Calculations on ReWTe4 in P-6m2 with rev-vdW-DF2 yield a density of 9.226 g/cm³, a mean distance to the nearest neighbour of 2.720 Å, a lattice constant a of 3.621 Å, a lattice constant c of 13.96 Å and a mean distance from the Re site to its 6 nearest neighbours of 2.691 Å.
Measurements on PbTeO3 (cubic) find a density of 7.39 g/cm³ (directly measured density). With PBEsol, we obtain for PbTeO3 in P2_1/m a density of 7.467 g/cm³, a lattice constant a of 4.298 Å, a lattice constant b of 5.655 Å, a lattice constant c of 7.019 Å, a β of the conventional cell of 93.75 ° and a mean distance from the Pb site to its 7 nearest neighbours of 2.656 Å.
In the lab, CaCu5 (P6/mmm) shows a = 5.1, c = 4.08 Å (Zn5Ca type). With PBEsol, we obtain for CaCu5 in P6/mmm a density of 6.835 g/cm³, a mean distance to the nearest neighbour of 2.535 Å, a lattice constant a of 5.022 Å, a lattice constant c of 3.980 Å and a mean distance from the Ca site to its 18 nearest neighbours of 3.102 Å.
Calculations on HfSnS4 in P-4m2 with PBEsol yield a density of 5.651 g/cm³, a mean distance to the nearest neighbour of 2.501 Å, a lattice constant a of 4.328 Å, a lattice constant c of 6.673 Å and a mean distance from the Sn site to its 4 nearest neighbours of 2.538 Å.
Calculations on SnC2O6 in C222 with PBE yield a density of 3.567 g/cm³, a mean distance to the nearest neighbour of 1.450 Å, a lattice constant a of 4.469 Å, a lattice constant b of 8.965 Å, a lattice constant c of 5.548 Å and a mean distance from the C site to its 4 nearest neighbours of 1.401 Å.
In the lab, LaTaO4 (Cmc21) shows a = 3.935, b = 14.757, c = 5.633 Å (diffraction, on the paper's own axes). With PBEsol, we obtain for LaTaO4 in Cmc21 a density of 7.865 g/cm³, a mean distance to the nearest neighbour of 2.021 Å, a lattice constant a of 3.945 Å, a lattice constant b of 14.68 Å, a lattice constant c of 5.600 Å and a mean distance from the La site to its 7 nearest neighbours of 2.513 Å.
Calculations on Ta2NbBiO10 in Pm with PBE yield a density of 6.564 g/cm³, a mean distance to the nearest neighbour of 1.932 Å, a lattice constant a of 3.960 Å, a lattice constant b of 3.910 Å, a lattice constant c of 13.46 Å and a β of the conventional cell of 90.07 °.
With r2SCAN, we obtain for Ni3Cu3Al2 in Pmm2 a density of 7.613 g/cm³, a mean distance to the nearest neighbour of 2.509 Å, a lattice constant a of 4.105 Å, a lattice constant b of 5.090 Å, a lattice constant c of 4.392 Å and a mean distance from the Al site to its 12 nearest neighbours of 2.534 Å.
With PBEsol, we obtain for Pb2SnHfO6 in P4mm a density of 9.662 g/cm³, a mean distance to the nearest neighbour of 2.140 Å, a lattice constant a of 5.776 Å, a lattice constant c of 4.160 Å and a shortest distance from Pb to another atom of 2.592 Å.
As measured, unstrained PbF2 (β, fluorite, Fm-3m) has a density of 7.77 g/cm³. Calculations on PbF2 in Fm-3m (-1.2% biaxial strain in the (001) plane) with PBE yield a density of 7.664 g/cm³, a mean distance to the nearest neighbour of 2.584 Å, a shortest distance from Pb to its first shell of neighbours of 2.584 Å, a longest distance from Pb to its first shell of neighbours of 2.584 Å and a strain normal to the (001) plane of 1.162 %.
With PBE, we obtain for Eu4HgSnS6 in P-3m1 a density of 6.116 g/cm³, a mean distance to the nearest neighbour of 2.905 Å, a lattice constant a of 4.183 Å, a lattice constant c of 20.06 Å and a mean distance from the Eu site to its 6 nearest neighbours of 2.925 Å.
When TaC (face-centred cubic, Fm-3m) is measured, the density is 14.3 g/cm³. Calculations on WC-type TaC with PBEsol yield a density of 14.12 g/cm³, a mean distance to the nearest neighbour of 2.258 Å, a lattice constant a of 3.027 Å, a lattice constant c of 2.859 Å and a shortest distance from Ta to another atom of 2.258 Å.
Calculations on SrSnZr2O6 in Pmm2 with PBEsol yield a density of 5.654 g/cm³, a mean distance to the nearest neighbour of 2.126 Å, a lattice constant a of 4.074 Å, a lattice constant b of 8.237 Å, a lattice constant c of 4.243 Å and a mean distance from the Sn site to its 4 nearest neighbours of 2.342 Å.
Calculations on AgGaCl2Br2 in C2/m with rev-vdW-DF2 yield a density of 4.593 g/cm³, a mean distance to the nearest neighbour of 2.531 Å, a lattice constant a of 11.96 Å, a lattice constant b of 3.674 Å, a lattice constant c of 6.913 Å and a β of the conventional cell of 103.5 °.
Calculations on B2 PdMn in Pm-3m (-1.5% biaxial strain in the (110) plane) with PBEsol yield a density of 9.600 g/cm³, a mean distance to the nearest neighbour of 2.602 Å, a shortest distance from Pd to its first shell of neighbours of 2.602 Å, a longest distance from Pd to its first shell of neighbours of 2.653 Å and a strain normal to the (110) plane of 1.405 %.
Calculations on HfZrMo4 in F-43m (uniaxially strained by -1% along [001]) with PBE yield a density of 9.955 g/cm³, a mean distance to the nearest neighbour of 2.824 Å, a shortest distance from Hf to its first shell of neighbours of 3.123 Å, a longest distance from Hf to its first shell of neighbours of 3.284 Å and a mean transverse strain of 0.371 %.
Calculations on KAg2NbS4 in I-42m with PBE yield a density of 3.802 g/cm³, a mean distance to the nearest neighbour of 2.479 Å, a lattice constant a of 6.636 Å and a mean distance from the Nb site to its 4 nearest neighbours of 2.298 Å.
With PBEsol, we obtain for SeICl in R-3 a density of 3.351 g/cm³, a mean distance to the nearest neighbour of 2.595 Å, a lattice constant a of 17.81 Å, a lattice constant c of 7.833 Å and a mean distance from the Se site to its first shell of neighbours of 2.708 Å.
Calculations on HgZn6O7 in C2/m with PBE yield a density of 7.471 g/cm³, a mean distance to the nearest neighbour of 2.129 Å, a lattice constant a of 10.22 Å, a lattice constant b of 3.053 Å, a lattice constant c of 10.12 Å and a β of the conventional cell of 97.30 °.
Calculations on PtRu3Ge2Si2 in Amm2 with PBE yield a density of 10.12 g/cm³, a mean distance to the nearest neighbour of 2.495 Å, a lattice constant a of 3.722 Å, a lattice constant b of 5.852 Å, a lattice constant c of 10.54 Å and a mean distance from the Ru site to its first shell of neighbours of 2.672 Å.
Calculations on AlGa2P2As in I-4m2 with PBEsol yield a density of 3.986 g/cm³, a mean distance to the nearest neighbour of 2.382 Å, a lattice constant a of 3.909 Å, a lattice constant c of 16.54 Å and a mean distance from the Ga site to its 4 nearest neighbours of 2.401 Å.
As measured, PdSe (P42/m) has a density of 7.8 g/cm³. Calculations on PdSe in F-43m with r2SCAN yield a density of 6.828 g/cm³, a mean distance to the nearest neighbour of 2.446 Å, a lattice constant a of 5.650 Å and a shortest distance from Pd to another atom of 2.446 Å.
In the lab, unstrained LiH (Fm-3m) shows a density of 0.78 g/cm³ (relative density). Calculations on LiH in Fm-3m (-2% biaxial strain in the (001) plane) with PBEsol yield a density of 0.868 g/cm³, a mean distance to the nearest neighbour of 1.950 Å, a shortest distance from Li to its first shell of neighbours of 1.950 Å, a longest distance from Li to its first shell of neighbours of 1.999 Å and a strain normal to the (001) plane of 0.450 %.
With PBEsol, we obtain for K2TlSbBr6 in Fm-3m a density of 3.772 g/cm³, a mean distance to the nearest neighbour of 3.062 Å, a lattice constant a of 11.59 Å and a mean distance from the Sb site to its 6 nearest neighbours of 2.771 Å.
With PBE, we obtain for ScBN2 in P3m1 a density of 3.372 g/cm³, a mean distance to the nearest neighbour of 1.698 Å, a lattice constant a of 3.089 Å, a lattice constant c of 4.992 Å and a mean distance from the B site to its 4 nearest neighbours of 1.760 Å.
Calculations on In2AlSbAs2 in I-4m2 with PBE yield a density of 4.961 g/cm³, a mean distance to the nearest neighbour of 2.635 Å, a lattice constant a of 4.371 Å, a lattice constant c of 18.51 Å and a mean distance from the Sb site to its 4 nearest neighbours of 2.809 Å.
Calculations on Ba2ZrHfO6 in P4/mmm with PBE yield a density of 7.082 g/cm³, a mean distance to the nearest neighbour of 2.278 Å, a lattice constant a of 4.218 Å, a lattice constant c of 8.439 Å and a mean distance from the Hf site to its 6 nearest neighbours of 2.104 Å.
Calculations on BaInBi in I4_1md with PBEsol yield a density of 6.905 g/cm³, a mean distance to the nearest neighbour of 3.222 Å, a lattice constant a of 4.837 Å, a lattice constant c of 18.96 Å and a mean distance from the Bi site to its 3 nearest neighbours of 2.985 Å.
With r2SCAN+D3(BJ), we obtain for BiGaSe2Te in P3m1 a density of 6.928 g/cm³, a mean distance to the nearest neighbour of 2.800 Å, a lattice constant a of 4.018 Å and a mean distance from the Bi site to its 6 nearest neighbours of 2.965 Å.
With PBEsol, we obtain for Li2TaNbS6 in P4/m a density of 4.167 g/cm³, a mean distance to the nearest neighbour of 2.466 Å, a lattice constant a of 6.329 Å, a lattice constant c of 4.776 Å and a mean distance from the S site to its 2 nearest neighbours of 2.407 Å.
Calculations on Sn4SSe4Te3 in Pm with rVV10 yield a density of 5.495 g/cm³, a mean distance to the nearest neighbour of 2.693 Å, a lattice constant a of 7.158 Å, a lattice constant b of 3.913 Å, a lattice constant c of 13.11 Å and a β of the conventional cell of 97.25 °.
With PBEsol, we obtain for ZnCdC2O6 in R-3 a density of 4.805 g/cm³, a mean distance to the nearest neighbour of 1.472 Å, a lattice constant a of 4.791 Å, a lattice constant c of 15.53 Å and a mean distance from the Zn site to its 6 nearest neighbours of 2.095 Å.